HSE06 run on PtS₂ (platinum(IV) sulfide) (No. 164), ultrathin sheet, 2 layers finished: electron affinity χ = 4.59 eV
PBEsol run on WGe₂ (tungsten digermanide) (No. 139), neutral germanium vacancy (V_Ge), 27-atom cell, W-rich finished: E_form = 1.52 eV
PBE run on MgZnSe₂(112̄0) surface (No. 156), 6.2 Å film finished: calculated minimum direct energy gap = 2.455 eV
SCAN run on Si₅Ge₂Sn₃ (No. 160), phosphorus dopant on a silicon site (P_Si) (site 3 of 5), 6.67% P finished: density of states N(E) averaged over approximately EF ± 0.4 eV = 0.129 states/eV per atom
HSE06 run on NaBiSeTe (R3m) finished: calculated bandgap energy = 1.67 eV
r2SCAN run on Sc2GaAlS6 (R3), neutral Sc vacancy (site 2 of 2), 30-atom cell (remark: doubtful: the moment doesn't fit the electron count, so bands are partly filled on this k-mesh) finished: calculated largest Eg near the Fermi energy = 1.353 eV, calculated gap between the highest occupied and lowest unoccupied levels = 0.000 eV
PBEsol run on LaAu(0 1 0) surface (No. 63), 22.7 Å film finished: density of states N(E) averaged over approximately EF ± 0.2 eV = 0.869 states/eV per atom
LAK run on Hf₄ZrSe₁₀ (No. 12) (remark: doubtful) finished: average electron effective mass = 0.54 m_0
WC run on Si₃C(112̄0) surface (No. 160), 8.2 Å film finished: workfunction = 4.61 eV
r2SCAN run on NbMoCo₆ (No. 187), platinum dopant on a cobalt site (Pt_Co) (site 2 of 2), 1 in 18 (remark: doubtful: the cells may be in different spin or electronic states, so their differences needn't come from the stated change) finished: change in average atomic volume = 3.754 %
PBE run on Ga₄Al₂P₅Sb (No. 1), neutral phosphorus vacancy (V_P) (site 4 of 5), 24-atom cell, from the pure elements (remark: doubtful: it includes the strain energy of another functional's geometry) finished: E_form = 2.65 eV
PBE+D3 run on wurtzite ZnS (P63mc), (10-10) surface, 13.3 Å film finished: electron affinity χ = 3.88 eV [observed: ZnS (zincblende, F-43m): electron affinity = 3.9 eV]
PBEsol run on BiTaTe₄(1 0 0) surface (No. 31), 5.8 Å film finished: mean NN distance = 2.737 Å, film thickness measured between the outermost atomic centers = 4.822 Å, smallest interatomic separation = 2.606 Å
PBE run on Bi₂InSbTe₃Se₃, neutral indium on the tellurium site (In_Te) (next to 2 Bi, 2 In and 2 Sb) in a sheet, 20-atom cell finished: calculated largest Eg near the Fermi energy = 0.345 eV, calculated gap between the highest occupied and lowest unoccupied levels = 0.000 eV
B3LYP run on Al₂AsSb (No. 1), selenium dopant on an arsenic site (Se_As) (site 3 of 3), 1 in 6 (remark: doubtful) finished: total spin moment ms of the cell = 0.000 Bohr magnetons, largest local spin magnetic moment μ_spin = 0.026 Bohr magnetons
PBEsol run on RuNiAl2, (110) film, about 10 Å thick, with Co for the outermost Al finished: mean NN distance = 2.443 Å, z_max − z_min of the atomic positions = 8.246 Å, substituent–host nearest-neighbor distance in the film = 2.418 Å
SevenNet-l3i5 (machine-learned potential) run on MgRuN₂ (No. 160) finished: formation energy = -0.13 eV/atom
SCAN run on SnSi₅(112̄0) surface (No. 156), 5.9 Å film, hydrogen-capped (remark: doubtful: it includes the strain energy of another functional's geometry) finished: γ (relative to bulk and molecular H₂) = 0.087 J m-2
r2SCAN run on Ge (P43212), (001) surface, 8.9 Å film, hydrogen-capped finished: electron affinity χ = 3.72 eV
PBEsol run on HfZrO4 (P-421m) finished: calculated minimum direct energy gap = 3.770 eV
LDA run on TaS2 (R-3m), sheet, 3 layers finished: workfunction = 5.35 eV [observed: TaS2 (P63/mmc): work function = 5.6 eV]
r2SCAN run on MgCdZn₃S₅(112̄0) surface (No. 160), 3.8 Å film (remark: doubtful: it includes the strain energy of another functional's geometry) finished: γ_surf = 0.41 J m-2
HSE06@PBE run on AlN (F-43m), (110) surface, 7.7 Å film finished: calculated bandgap energy = 3.60 eV [observed: bulk AlN (zincblende, F-43m): band gap = 5.34 eV]
r²SCAN+SOC run on Li₄Ag₂InBi(112̄0) surface (No. 160), 11.6 Å film (remark: doubtful: it includes the strain energy of another functional's geometry) finished: γ_surf = 0.64 J m-2
PBE run on Pb2SSe (R-3m), (11-20) surface, 4.3 Å film finished: γ_surf = 0.17 J m-2
PBE run on TiS (P-6m2), (11-20) surface, 9.7 Å film finished: workfunction = 3.53 eV
PBE run on B₄PN₃, ultrathin sheet finished: ionization potential (IP) = 5.25 eV
PBE run on GaInAsSb (No. 156) finished: lattice constant a = 4.375 Å, length of lattice vector c = 7.202 Å, crystallographic density Dx = 5.303 g/cc, mean NN distance = 2.595 Å, average bond length from As to its 4 closest atoms = 2.639 Å
HSE06@PBE run on Si₃N₄ (silicon nitride), thin (0001)-oriented layer, about 7 Å thick, with Sb for the outermost N finished: electron affinity χ = 3.41 eV
PBE run on NbFeSb (niobium iron antimonide) (No. 216), (1 1 0) surface, 4.2 Å film (remark: doubtful) finished: workfunction = 4.12 eV
PBE+D3(BJ) run on In₆Se₃Te₂S (No. 8) finished: mean spacing of neighbouring layers = 8.466 Å
LDA run on δ-gallium(II) selenide, ultrathin sheet, 2 layers finished: cleavage energy = 0.14 J m-2